We ran PBE+U on Tl<sub>2</sub>CoVF<sub>7</sub> in Imma and found that its largest spin moment on one atom is 2.810 μB. We ran MACE-MPA-0 (machine-learned potential) on ordered Mg<sub>0.5</sub>Zn<sub>0.5</sub>SiO<sub>3</sub> in Cm and found that its volume is 10.1 Å³/atom. We ran DFT-PBEsol on La<sub>2</sub>Ni<sub>2</sub>GaAs in Imm2 ((001) biaxial strain, ε = +1%) and found that its computed band gap is 0.00 eV. When Sr<sub>2</sub>MgBiO<sub>6</sub> in Fm-3m is calculated with DFT-PBE, the formation energy is -1.92 eV/atom. We ran DFT-HSE06 on ordered Hf<sub>0.5</sub>Ti<sub>0.5</sub>I<sub>4</sub> in P2 and found that its computed band gap is 1.87 eV. When ordered PbS<sub>0.25</sub>Se<sub>0.75</sub> in P-6m2 is calculated with DFT-PBEsol (remark: without LO-TO splitting), the highest zone-center phonon frequency is 176 cm-1. When Cr2Se3 (R-3) is measured, the ordered moment is 2.6 μB (for Cr, 6.5 K, quoted from the magnetic structure study of Adachi et al.). When rhombohedral chromium sesquiselenide is calculated with WC, the largest spin moment on one atom is 3.320 μB. When Si4C in Cm is calculated with DFT-r2SCAN, the density of states within about 0.2 eV of the Fermi level is 0.087 states/eV per atom.